Simulation summary

When BaSr<sub>2</sub>Ti<sub>3</sub>O<sub>9</sub> in Cmmm, No. 65 (+1% biaxial strain in the (001) plane) is calculated with rigid-ion Morse (force field), the volume per atom is 12.4 Å³/atom. When MgYAuSn in F-43m, No. 216 is calculated with PET-OMat-S (machine-learned potential), the volume per atom is 22.9 Å³/atom. When WTiSi<sub>2</sub> in Pmc2<sub>1</sub>, No. 26 (-1% uniaxial strain along [001]) is calculated with MACE-MPA-0 (machine-learned potential) (remark: doubtful: it relaxed to a cell whose proportions differ from the given one's by over 8%), the volume per atom is 14.1 Å³/atom. We ran PET-OMAD-S (machine-learned potential) on ilmenite-type calcium metastannate and found that its volume per atom is 13.3 Å³/atom. Experimentally, it has a volume of 13.29 Å³/atom (diffraction). We ran optB88-vdW on LaSc in P4/mmm (+1% biaxial strain in the (001) plane) and found that its volume per atom is 30.7 Å³/atom. We ran PET-OMat-S (machine-learned potential) on Ba2ZrSnO6 in Fm-3m (-1% biaxial strain in the (001) plane) and found that its volume per atom is 14.7 Å³/atom. We ran rigid-ion Morse (force field) on SnSi<sub>2</sub>O<sub>6</sub> in C222, No. 21 (-2.4% uniaxial strain along [010]) and found that its volume per atom is 16.7 Å³/atom. We ran PBEsol on VMoGe<sub>4</sub> in P2<sub>1</sub>/m, No. 11 (-1% uniaxial strain along [100]) and found that its volume per atom is 15.2 Å³/atom. When alpha′-NaV<sub>2</sub>O<sub>5</sub> is calculated with PET-OMat-S (machine-learned potential), the volume per atom is 13.2 Å³/atom. Measurements on it find a volume of 12.12 Å³/atom (diffraction). When HfTi<sub>2</sub>W<sub>3</sub>N<sub>6</sub> in P3m1, No. 156 is calculated with SCAN, the volume per atom is 10.1 Å³/atom. When Rb<sub>3</sub>CrBr<sub>6</sub> in I4/mmm, No. 139 is calculated with LDA+U, the volume per atom is 36.6 Å³/atom. When EuBaHfTiO<sub>6</sub> in F-43m, No. 216 (-3% biaxial strain in the (001) plane) is calculated with PBE, the volume per atom is 12.9 Å³/atom. We ran PBEsol on LaYSc2O6 in P4/mmm and found that its volume per atom is 12.8 Å³/atom. We ran PET-OMat-S (machine-learned potential) on cuprite-type disilver oxide (-1.5% biaxial strain in the (001) plane) and found that its volume per atom is 18.5 Å³/atom. As measured, unstrained Ag2O (Pn-3m) has a volume of 17.50 Å³/atom (diffraction). When CoNiGeSi in Pmmm, No. 47 is calculated with rSCAN, the volume per atom is 11.4 Å³/atom. When fcc calcium metal in Fm-3m, No. 225 is calculated with MACE-MPA-0 (machine-learned potential), the volume per atom is 42.6 Å³/atom. As measured, it has a volume of 43.63 Å³/atom (299 K, diffraction).